First-principles data

Formula & Space group & System & Functional & Result & experimental value \\
\hline
barium manganese tin oxide Ba3MnSn2O9 & P-3m1 & Bi-on-Sn substitution, 1 out of 4 & DD-r2SCANH & calculated widest gap in the density of states around EF 0.677 eV; calculated HOMO-LUMO energy gap ΔEHL 0.677 eV; cell spin magnetic moment 7 μ_B; maximum site-projected spin moment 3.078 μ_B & - \\
ZnCN2 & C2 & - & RS-DDH & calculated widest gap in the density of states around EF 5.948 eV; calculated HOMO-LUMO energy gap ΔEHL 5.948 eV & ZnCN2 (I-42d): band gap = 4.32 eV (indirect gap) \\